Computed values

SevenNet-l3i5 (machine-learned potential) gives hexagonal WSi2 [P6222] (+1.6% biaxial strain in the (0001) plane) an atomic volume of 13.9 Å³/atom. Experiment gives unstrained WSi2 (I4/mmm) a volume of 13.48 Å³/atom (diffraction).

LDA gives Ga3AlN4 [Cm] (+2% biaxial strain in the (100) plane) an atomic volume of 11.3 Å³/atom.

SevenNet-l3i5 (machine-learned potential) predicts that CoNi3Si4 [Pmc21] has an atomic volume of 12.1 Å³/atom.

LDA gives ordered SbCl1.5Br1.5 [Pm] an atomic volume of 29.7 Å³/atom.

PBEsol predicts that MgCdGa [I-4m2] has an atomic volume of 22.8 Å³/atom.

LDA predicts that YAuS2O8 [Amm2] (at 10 GPa) has an atomic volume of 11.1 Å³/atom.

SevenNet-l3i5 (machine-learned potential) predicts that Cs4NbPtF12 [P-3m1] has an atomic volume of 21.9 Å³/atom.

PBEsol predicts that CaF2-type NiSi2 has an atomic volume of 13.1 Å³/atom. Measurements on it find a volume of 13.17 Å³/atom (diffraction).

PBEsol+D3(BJ) predicts that LiC [Immm] has an atomic volume of 10.9 Å³/atom. Measurements on LiC (Immm) find a volume of 11.99 Å³/atom (diffraction).

PET-OMat-S (machine-learned potential) gives Co3Ni3Cd2N2 [Pmmm] an atomic volume of 11.5 Å³/atom.

PBE predicts that OsTeSe [Pmn21] has an atomic volume of 21.8 Å³/atom.

MACE-MPA-0 (machine-learned potential) predicts that rock-salt ZrN [Fm-3m] has an atomic volume of 12.2 Å³/atom. Experimentally, ZrN (Fm-3m) has a volume of 11.99 Å³/atom (diffraction).